| Crystal | Space group | System | Functional | Remark | Result | experimental value |
|---|---|---|---|---|---|---|
| 4H-tin disulfide | - | - | r2SCAN+D3(BJ) | - | volume 23.0 Å3/atom | - |
| orthorhombic magnesium zirconium oxide Mg2ZrO4 | Imma, #74 | - | SevenNet-0 (machine-learned potential) | - | volume 12.2 Å3/atom | - |
| CaGaH5 | P21 | +3% biaxial strain in the (001) plane | LDA | - | calculated electronic band gap 1.89 eV | - |
| rhombohedral InGeTe2 | R-3m, #166 | +1% strain applied along the [1-100] axis | HSE06 | - | DOS near EF (about ±0.2 eV) 0.359 states/eV per atom; avg. Fermi velocity vF 8.510 10⁵ m/s; elastic strain energy 0.539 meV per atom; uniaxial stress σ (positive in tension) 0.576 GPa | - |
| hexagonal vanadium molybdenum nitride VMo3N4 | P-6m2, #187 | sheared by +1.2% between the [0001] and [1-100] axes | PBEsol | - | calculated electronic band gap 0.00 eV | - |
| monoclinic intermetallic Sr5CaAg4Zn2 | C2/m, #12 | external pressure of 8 GPa | PBEsol | - | calculated electronic band gap 0.00 eV | - |
| tetragonal In2GaAsSb2 | P-4m2, #115 | - | PET-OMat-S (machine-learned potential) | - | E_form -0.15 eV/atom | - |
| orthorhombic zinc zirconium oxide Zn2ZrO4 | Imma, #74 | - | PBEsol | - | mh* (harmonic average over directions) 1.393 mₑ; Voigt–Reuss–Hill shear modulus 55.80 GPa; Young's modulus (Voigt–Reuss–Hill average) 149.5 GPa; VRH Poisson's ratio 0.339; longitudinal wave speed cL in a polycrystal 6.303 km s⁻¹ | - |
| tetragonal intermetallic V2MoIr | P4/mmm, #123 | - | MACE-MPA-0 (machine-learned potential) | - | lowest Γ-point phonon frequency excluding acoustic modes (imaginary reported as negative) 84.30 1/cm | - |
| tetragonal intermetallic NiAgIn4 | P4/mmm, #123 | - | rev-vdW-DF2 | - | DOS near EF (about ±0.2 eV) 0.395 states/eV per atom | - |
| tetragonal ordered Ba0.25Sr0.75S | P4/mmm, #123 | external pressure of 2 GPa | MACE-MPA-0 (machine-learned potential) | - | volume 28.3 Å3/atom | - |
| Mg3BN3 | P4/mmm | +1.2% uniaxial strain along [001] | r²SCAN | - | volume 10.7 Å3/atom | unstrained Mg3BN3 (P63/mmc): volume 12.46 Å³/atom (diffraction) |
| orthorhombic MgLaNO | Pmc21, #26 | - | r²SCAN | - | calculated minimum vertical band gap 1.496 eV | - |
| trigonal palladium copper phosphide PdCuP2 | P-3m1, #164 | - | PBEsol | - | volume 14.5 Å3/atom | - |
| rhombohedral lithium copper chloride Li3CuCl4 | R3m, #160 | - | PBEsol | without LO-TO splitting | highest optical phonon frequency at Γ 413 1/cm | - |
| Sn4Ge3Si3 | Imm2 | - | HSE06 | doubtful | calculated electronic band gap 0.31 eV | - |
| hexagonal intermetallic HfPt2Ga | P63/mmc, #194 | - | HSE06 | - | lowest Γ-point phonon frequency excluding acoustic modes (imaginary reported as negative) 62.95 1/cm | - |
| tetragonal HfTiN2S | I4mm, #107 | biaxially strained by -0.5% in the (001) plane | LDA | - | elastic strain energy 0.631 meV per atom; direction-averaged in-plane stress σip (positive for tension) -1.127 GPa | - |
| monoclinic intermetallic Ta2NbRu6Pt3 | C2/m, #12 | - | HSE06 | - | volume 14.6 Å3/atom | - |
| tetragonal intermetallic Ru2PtNi | P4mm, #99 | - | PBEsol | - | bulk modulus B 293 GPa | - |
| Zn2SnSiAs4 | I-42m | +1.6% biaxial strain in the (001) plane, other dimensions held | HSE06 | - | lowest Γ-point phonon frequency excluding acoustic modes (imaginary reported as negative) 74.13 1/cm | - |
| orthorhombic intermetallic Ti5Mo3 | Cmmm, #65 | - | SevenNet-0 (machine-learned potential) | - | bulk modulus B 168 GPa | - |
| CaZn4Se4Te | Imm2 | - | PBEsol | without LO-TO splitting | highest optical phonon frequency at Γ 273 1/cm | - |
| ScGaAl2N4 | Cm | - | PBEsol | - | volume 11.6 Å3/atom | - |
| CsRb3Ca4As2Sb2 | I4mm | - | HSE06 | doubtful: it includes the strain energy of another functional's geometry | enthalpy of mixing ΔH_mix from the P4mm end members Cs2Ca2AsSb and Rb2Ca2AsSb 1.648 meV per atom | - |
| SnSi7 | Cm | -0.8% biaxial strain in the (001) plane | B3PW91 | - | calculated minimum vertical band gap 1.582 eV | - |
| Hg4ZnS2Te3 | R3m | - | r²SCAN | - | volume 30.2 Å3/atom | - |
| rhombohedral indium cobalt nickel antimonide In2CoNiSb2 | R3m, #160 | biaxially strained by +0.5% in the (10-10) plane | PBEsol | - | volume 19.4 Å3/atom | - |
| rhombohedral ordered Cd0.4Hg0.6Se | R3m, #160 | - | PBEsol | - | calculated electronic band gap 0.00 eV | - |
| rhombohedral yttrium aluminum nitride Y3AlN4 | R-3m, #166 | constrained to the Sc3AlN4 lattice | HSE06 | - | calculated minimum vertical band gap 1.526 eV | - |
| Hf2VMo2 | R-3m | - | PBEsol | - | volume 16.8 Å3/atom | - |
| cubic francium potassium yttrium chloride Fr2KYCl6 | Fm-3m, #225 | - | r2SCAN+SOC | - | conduction-band effective mass 0.86 mₑ | - |